First-principles data

Hf$_{3}$SiO$_{8}$ (space group Immm) (biaxial ε$_{∥}$ = -1.5%, (100) plane) was studied in LAK, where its average volume per atom equals 11.1 Å3/atom.
Within rigid-ion Morse (force field), SrO (space group P6$_{3}$/mmc) (P63/mmc starting geometry) is found to have an average volume per atom of 17.2 Å3/atom. Experiment gives SrO (Fm-3m) a volume of 14.99 Å³/atom (diffraction).
ordered W$_{0.5}$Mo$_{0.5}$ (space group Cmmm) (biaxial ε$_{∥}$ = +1%, (010) plane) was studied in r2SCAN meta-GGA, where its average volume per atom equals 16.0 Å3/atom.
KGaCuAs2 (space group P-4m2) was studied in PET-OMAD-S (machine-learned potential), where its average volume per atom equals 24.7 Å3/atom.